{"compound": "V4AgAuS8", "space_group": "Cm, monoclinic", "system": "pressure: 3 GPa", "method": "r²SCAN", "a [Å]": 6.321, "unit-cell parameter b [Å]": 14.88, "c [Å]": 6.305, "ρ [g cm⁻³]": 4.945, "nearest-neighbor distance averaged over all atoms [Å]": 2.305, "minimum distance from Ag to its nearest neighbors [Å]": 2.303}
{"compound": "rock-salt cadmium monoxide", "system": "-1.5% [001] uniaxial strain", "method": "optB88-vdW", "volume [A^3/atom]": 13.4, "measured": "unstrained CdO (Fm-3m): volume 12.94 Å³/atom (diffraction)"}
{"compound": "WTa3S8", "space_group": "P-6m2, hexagonal", "system": "same cell size and shape as WTa3Se8", "method": "mBEEF", "calculated Eg [eV]": 0.00}
{"compound": "C14H8Se2", "space_group": "P21/c", "system": "at 1.5 GPa", "method": "rVV10", "volume [A^3/atom]": 10.5, "measured": "C14H8Se2 (P21/c) at ambient pressure: volume 12.07 Å³/atom (298 K, diffraction)"}
{"compound": "In5N4P", "space_group": "R3m", "method": "GFN1-xTB (tight binding)", "volume [A^3/atom]": 19.1}
{"compound": "Hf4TiAl3", "space_group": "Fmmm, orthorhombic", "system": "+3% (001) biaxial strain", "method": "r²SCAN", "density of states within about 0.2 eV of the Fermi energy [states/eV per atom]": 0.957, "average in-plane normal stress (+ tensile, − compressive) [GPa]": 4.570}
{"compound": "TiSnPt3Se10", "space_group": "P3m1, trigonal", "method": "MS-PBEl", "remark": "doubtful: it includes the strain energy of another functional's geometry", "formation energy per atom [eV atom⁻¹]": -0.49}
{"compound": "La4AsS7", "space_group": "P-4m2", "method": "GAM", "density of states within about 0.4 eV of the Fermi energy [states/eV per atom]": 0.218}
{"compound": "Ba2VO3", "space_group": "C2/m", "system": "on the lattice of Sr2VO3", "method": "r²SCAN", "magnetization M [Bohr magnetons per atom]": 0.00}
{"compound": "lutetium oxide fluoride (LuOF)", "space_group": "R-3m, rhombohedral", "system": "same cell size and shape as DyOF", "method": "PBEsol+SOC", "calculated Eg [eV]": 4.72}
{"compound": "NaIrS2", "space_group": "P-3m1, trigonal", "method": "vdW-DF-cx", "formation energy per atom [eV atom⁻¹]": -0.84}
{"compound": "BaCoGa6", "space_group": "P4/mmm", "method": "optB88-vdW", "remark": "doubtful: it includes the strain energy of another functional's geometry", "formation energy per atom [eV atom⁻¹]": -0.33}
{"compound": "La2SbSe", "space_group": "Fd-3m", "method": "r²SCAN", "volume [A^3/atom]": 31.8}
{"compound": "Ru2RhNiAl4", "space_group": "P4mm, tetragonal", "method": "r²SCAN", "ρ [g cm⁻³]": 7.585, "nearest-neighbor distance averaged over all atoms [Å]": 2.535, "a [Å]": 2.976, "c [Å]": 11.66, "average distance from the Rh site to its 14 nearest neighbors [Å]": 2.745}
{"compound": "InBiSe2", "space_group": "R3m, rhombohedral", "method": "optB88-vdW", "remark": "doubtful: the k-points may have missed a band edge, or a crossing of bands", "calculated Eg [eV]": 0.52}
{"compound": "TaCu6Al5", "space_group": "Cmmm, orthorhombic", "method": "r²SCAN", "density of states within about 0.4 eV of the Fermi energy [states/eV per atom]": 0.363}
{"compound": "Pb3SnSeTe2S", "space_group": "Pmm2, orthorhombic", "method": "HSE06", "a [Å]": 4.395, "unit-cell parameter b [Å]": 6.317, "c [Å]": 8.885, "ρ [g cm⁻³]": 7.449, "nearest-neighbor distance averaged over all atoms [Å]": 3.032, "minimum distance from Se to its nearest neighbors [Å]": 2.931}
{"compound": "MgZnC", "space_group": "P4_2/mmc, tetragonal", "method": "mBJ", "lowest photon energy hν with α ≥ 10 μm⁻¹ [eV]": 2.306, "R at 589 nm [%]": 29.24, "refractive index at 589 nm": 3.312, "k (589 nm)": 0.360, "refractive index at 193 nm": 2.012, "k (193 nm)": 2.027}
{"compound": "Zr2Re2STe7", "space_group": "P3m1, trigonal", "method": "r2SCAN+rVV10", "formation energy per atom [eV atom⁻¹]": -0.47}
{"compound": "Nb4Mn3Fe", "space_group": "Pmmm", "system": "+1.6% biaxial strain in the (010) plane, other dimensions held", "method": "r²SCAN", "density of states within about 0.2 eV of the Fermi energy [states/eV per atom]": 0.532, "spin polarization around the Fermi energy [%]": 42.39, "largest atomic spin magnetic moment [μ_B]": 1.769}
{"compound": "TiV3In2Ge2", "space_group": "P3m1, trigonal", "method": "BEEF-vdW", "formation energy per atom [eV atom⁻¹]": 0.15}
{"compound": "Ge9Sn", "space_group": "I-4, tetragonal", "method": "PET-OMAD-S (machine-learned potential)", "Voigt–Reuss–Hill shear modulus [GPa]": 34.89, "E_Hill [GPa]": 87.59, "elastic stiffness constant C11 [GPa]": 99.25, "elastic stiffness constant C12 [GPa]": 36.36, "elastic stiffness constant C13 [GPa]": 43.01, "elastic stiffness constant C33 [GPa]": 93.33}
{"compound": "SnTi2S2Se4", "space_group": "P3m1, trigonal", "method": "r2SCAN+rVV10", "formation energy per atom [eV atom⁻¹]": -1.06}
{"compound": "Ba2CoAgN", "space_group": "P4/mmm, tetragonal", "method": "MS0", "formation energy per atom [eV atom⁻¹]": -0.30}
{"compound": "ScPt5Sb", "space_group": "P4/mmm, tetragonal", "method": "HSE06", "bulk elastic modulus [GPa]": 197}
{"compound": "pyrochlore Y2V2O7", "system": "pressure: 1.5 GPa", "method": "PBEsol", "remark": "doubtful", "density of states within about 0.4 eV of the Fermi energy [states/eV per atom]": 0.477}
{"compound": "CsRbLi4As2", "space_group": "Pmm2", "method": "WC", "volume [A^3/atom]": 25.5}
{"compound": "scheelite-type NaO4I", "space_group": "I4_1/a, tetragonal", "system": "+0.5% (001) biaxial strain", "method": "PET-OMAD-S (machine-learned potential)", "energy relative to the unstrained structure [meV/atom]": 0.114, "average in-plane normal stress (+ tensile, − compressive) [GPa]": 0.250}
{"compound": "Mg3Zn3P4", "space_group": "P-43m, cubic", "method": "r2SCAN+rVV10", "remark": "doubtful: it includes the strain energy of another functional's geometry", "formation energy per atom [eV atom⁻¹]": -0.36}
{"compound": "Co2Sn3", "space_group": "C2/m", "method": "BEEF-vdW", "remark": "doubtful: it includes the strain energy of another functional's geometry", "formation energy per atom [eV atom⁻¹]": 0.12}
{"compound": "C16H4I4N4", "space_group": "P-1", "method": "HSE06+D3", "ρ [g cm⁻³]": 2.838, "nearest-neighbor distance averaged over all atoms [Å]": 1.368, "a [Å]": 5.904, "unit-cell parameter b [Å]": 6.575, "c [Å]": 11.84, "average distance from the I site to its first coordination shell [Å]": 2.077}
{"compound": "scheelite-type barium molybdate(VI)", "space_group": "I4_1/a, tetragonal", "system": "+1.5% (001) biaxial strain", "method": "PBEsol", "energy relative to the unstrained structure [meV/atom]": 2.179, "average in-plane normal stress (+ tensile, − compressive) [GPa]": 1.492}